Simulation summary

| Crystal | Space group | System | Method | Remark | Result | measured |
|---|---|---|---|---|---|---|
| ordered K₂S₀.₅Se₀.₅ | C2/m, no. 12 | - | r²SCAN+rVV10 | - | arithmetic mean of the Voigt and Reuss shear moduli 8.37 GPa; Young's modulus E in the Hill approximation 22.37 GPa; polycrystalline Poisson's ratio ν (Hill average) 0.337; longitudinal acoustic velocity (polycrystalline average) 3.667 km s⁻¹; transverse acoustic velocity v_T in polycrystalline form 1.820 km s⁻¹ | - |
| VMgCaI₆ | P312, no. 149 | biaxially strained by -1% in the (0001) plane | HSE06+D3 | - | magnetic moment 0.33 Bohr magnetons per atom | - |
| RuTiO₃ | R-3, no. 148 | - | PBEsol+DMFT | - | largest screened d-shell local moment in the paramagnetic phase 0.013 μ_B; largest instantaneous d-shell magnetic moment 1.141 μ_B | - |
| Ba4PI4Br | C2/m | -1.6% biaxial strain in the (100) plane | DFT (PBEsol) | - | elastic strain energy 3.179 meV atom⁻¹; mean biaxial stress (tension positive) -0.777 GPa | - |
| YLiOS | P4/nmm, no. 129 | - | HSE06+BSE | - | refractive index at 589 nm including excitonic effects 2.431 | - |
| TiZrTaSe6 | P3m1 | - | DFT (LDA) | - | DOS within ~0.2 eV of E_F 0.418 states/eV per atom | - |
| NaBr | P42/mnm | - | DFT (PBEsol) | - | cell volume per atom 36.3 Å³/atom | NaBr (Fm-3m): volume = 26.64 Å³/atom (diffraction) |
| HfMgAs₂ | R-3m, no. 166 | - | BEEF-vdW | - | cell volume per atom 20.9 Å³/atom | - |
| Ti2Ir | I4/mmm | - | MACE-MPA-0 (machine-learned potential) | without LO-TO splitting | highest phonon wavenumber at q = 0 (without LO–TO splitting) 369 cm^-1 | - |
| Cu₂RaCl₆ | Immm, no. 71 | - | DFT (r2SCAN) | doubtful: it relaxed to a cell whose proportions differ from the given one's by over 8% | B_0 34 GPa | - |
| SbPO₅ | P4/nmm, no. 129 | - | DFT (r2SCAN) | - | cell volume per atom 11.4 Å³/atom | SbPO5 (C2/c): volume = 12.35 Å³/atom (diffraction) |
| NbW₂ | Cmmm, no. 65 | - | DFT (PBEsol) | - | ρ(300 K) 3.9 uOhm cm | - |